Computed values

We ran r2SCAN+rVV10 on Ca8Bi5As (I-4) and found that its calculated electronic band gap is 0.0 eV. When TiVCP (P-3m1) is calculated with r2SCAN, the calculated electronic band gap is 0.0 eV. We ran HSE06 on FrTl3Br4 (Cmmm) and found that its calculated electronic band gap is 3.4 eV. When La2Zr2O7 (Fd-3m) is calculated with GW (G₀W₀@r2SCAN), the calculated electronic band gap is 6.0 eV. We ran HSE06 on antifluorite rubidium telluride and found that its calculated electronic band gap is 2.7 eV. In the lab, Rb2Te (phase not stated) shows a band gap of 3.3 eV. We ran HSE06 on RbSr2US5 (Immm) and found that its calculated electronic band gap is 2.1 eV. When scandium vanadate (P2/c) is calculated with r2SCAN, the calculated electronic band gap is 2.2 eV. As measured, ScVO4 (I41/amd) has an optical gap of 3.49 eV (77 K, lowest band of the luminescence excitation spectrum). We ran HSE06 on NaLu(SO4)2 (P21/m) and found that its calculated electronic band gap is 7.8 eV.